{"formula": "zinc-blende InSb", "sg": "F-43m", "case": "+4.5% biaxial strain in the (111) plane", "xc": "DFT (PBEsol)", "remark": "without LO-TO splitting", "highest zone-center phonon frequency [cm⁻¹]": 164, "measured": "unstrained InSb (zinc blende, F-43m): highest zone-centre phonon 180 cm⁻¹ (Raman spectroscopy)"}